formula; space group; system; experimental value; functional; volume [Å³/atom]
cubic SnCu4Pd; #216; -; -; vdW-DF-cx; 13.6
Zn2InNO2; Cmc21; -; -; DFT-r2SCAN; 13.0
NbAs; I41md; -1.2% biaxial strain in the (100) plane; unstrained NbAs (I41md): volume 17.39 Å³/atom (diffraction); DFT-HSE06; 17.0
trigonal Cd5MgS6; #156; -; -; DFT-r2SCAN; 25.0
MgCd3O4; P-43m; -; -; DFT (LDA); 14.6
tetragonal Co2LaGe2; #139; -; -; DFT-HSE06; 16.8
alpha-Ti3Au; -; -; volume 17.83 Å³/atom (diffraction); DFT-PBEsol; 16.2
cubic Sn2Ag; #225; -; -; DFT-PBEsol; 24.8
orthorhombic PbSn3Si2; #44; under biaxial strain of +2.4% in the (100) plane; -; BEEF-vdW; 33.3
orthorhombic AlIn2ScN4; #65; -3% [001] uniaxial strain; -; PET-MAD-S 1.6 (machine-learned potential); 11.0
orthorhombic CuNiRuTa; #47; -; -; DFT-PBEsol; 13.0
orthorhombic MgGePAs; #24; -; -; DFT-r2SCAN; 23.3
tetragonal CdCs2GeS4; #82; -; -; MACE-MPA-0 (machine-learned potential); 31.8
monoclinic CaBaH2O2At2; #8; -; -; HSE03; 26.0
orthorhombic Rh5W3; #38; -; -; DFT-PBEsol; 14.2
tetragonal SnInNaO4; #82; -; -; DFT-PBEsol; 18.1
monoclinic SbH; #11; -; -; PET-OMat-S+D3(BJ) (machine-learned potential); 19.6
CMo2; P-3m1; -; -; mBEEF; 12.3
rhombohedral Li2RbAsBr6; #148; -; -; DFT-PBEsol; 31.5
Pb3CdSSe3; Imm2; +0.5% biaxial strain in the (001) plane; -; rVV10; 28.4
AuMg2GaO4; I-42m; -; -; optPBE-vdW; 13.2
orthorhombic Co2Y2Mg; #71; under 1.5 GPa pressure; -; DFT-HSE06; 19.0
tetragonal Ga3Os; #136; under biaxial strain of -1.2% in the (001) plane; -; DFT-r2SCAN; 17.6
tetragonal FeTa5; #123; under biaxial strain of -1.2% in the (100) plane; -; DFT-PBEsol; 16.2